Within r2SCAN, TcPd₉CAs [Pmmm] is found to have a volume of 14.8 Å³ per atom.
Cs2BaH4 [I-42d] was studied in r2SCAN, where its volume equals 23.8 Å³ per atom.
Ti₄Ta₂Ga₂C₅ [P3̄m1] was studied in r2SCAN, where its volume equals 12.3 Å³ per atom.
Within r2SCAN, Dy-124 (Ba₂DyCu₄O₈) is found to have a volume of 13.4 Å³ per atom.
Within r2SCAN, LaNi₄Ag [F4̄3m] is found to have a volume of 14.8 Å³ per atom.
Ca3Ni8Ag [R3m] was studied in r2SCAN, where its volume equals 14.4 Å³ per atom.
CsCl-type TiCo was studied in r2SCAN, where its volume equals 13.3 Å³ per atom.
Within r2SCAN, Pr₂Co₂Si₂I [P2₁/m] is found to have a volume of 22.0 Å³ per atom.
Ba₃AuH₅ [P4/mmm] was studied in r2SCAN, where its volume equals 21.1 Å³ per atom.
LaPd2 [Fd-3m] was studied in r2SCAN, where its volume equals 20.0 Å³ per atom.
Within r2SCAN+rVV10, Cs₆S₁₁ [Cm] is found to have a volume of 33.1 Å³ per atom.
Bi₅Cu₄S₁₀ [C2/m] was studied in r2SCAN, where its volume equals 22.0 Å³ per atom. Experimentally, Bi5Cu4S10 (C2/m) has a volume of 22.17 Å³/atom (diffraction).
Within r2SCAN, Zr₂FeCo [Fm3̄m] is found to have a volume of 16.4 Å³ per atom.
W₇Mo₂Ge [P4/nmm] was studied in r2SCAN, where its volume equals 15.7 Å³ per atom.
Within r2SCAN+rVV10, B₂SeS [P2/m] is found to have a volume of 15.0 Å³ per atom.
Within r2SCAN, La₂NiRu [Pm3̄m] is found to have a volume of 22.2 Å³ per atom.
Within r2SCAN, Zr₃Co₃SnBi₂ [I4̄m2] is found to have a volume of 19.6 Å³ per atom.
Within HSE06+D3, In₂Ga₂Sn₅S₁₆ [P3̄m1] is found to have a volume of 21.7 Å³ per atom.
Rh7B3 [P63mc] was studied in r2SCAN, where its volume equals 11.6 Å³ per atom.
Li₅SiN₃ [C2/m] was studied in r2SCAN, where its volume equals 8.6 Å³ per atom.
La₃Ni₄I [P6̄m2] was studied in r2SCAN+rVV10, where its volume equals 23.1 Å³ per atom.
Within r2SCAN+rVV10, PbZrSi₂O₈ [P2/c] is found to have a volume of 11.2 Å³ per atom.
Within r2SCAN, LaCuS₂ [P2₁/c] is found to have a volume of 20.7 Å³ per atom. In the lab, it shows a volume of 20.86 Å³/atom (diffraction).
NaBiCl₆ [R3̄] was studied in vdW-DF3-opt2, where its volume equals 26.8 Å³ per atom.